compound & symmetry & functional & theoretical band gap [eV] & lab value \\
\hline
tetragonal AlCr$_{4}$Te$_{4}$ & I4/m & r²SCAN & 0.00 & - \\
orthorhombic Cu$_{5}$Sn$_{4}$ & Imm2 & r²SCAN & 0.00 & - \\
Hf4AsN4Te & P2/c & r²SCAN & 0.00 & - \\
Ca3GeO & Pnma & HSE & 0.65 & Ca3GeO (Imma): band gap = 0.8 eV (powder, diffuse reflectance) \\
Mg2Hf5O12 & P1 & HSE & 6.12 & - \\
KBiO3 & P6322 & HSE & 2.72 & KBiO3 (phase not stated): band gap = 2.04 eV \\
orthorhombic K$_{3}$ScAs$_{2}$ & Ibam & HSE & 1.54 & - \\
orthorhombic ordered YGe$_{0.75}$Si$_{0.25}$ & Pmm2 & HSE & 0.00 & - \\
SrSnN2 & I-42d & HSE & 2.18 & - \\
cubic FeAl$_{6}$Ge$_{4}$S$_{12}$ & I-43m & HSE & 1.70 & - \\
Ba2SnGeO6 & Fm-3m & HSE & 1.79 & - \\
monoclinic PS & P2$_{1}$/c & HSE & 3.15 & - \\
hexagonal Be$_{7}$O$_{6}$S & P6$_{3}$ & HSE & 7.77 & - \\
3R-cuprous aluminate & - & DD-r2SCANH with spin-orbit coupling & 3.98 & - \\
orthorhombic Cs$_{2}$LiGaAs$_{2}$ & Ibam & HSE06+D3 & 1.71 & - \\
rhombohedral CsLiPt$_{4}$Al$_{8}$ & R-3m & r²SCAN & 0.00 & - \\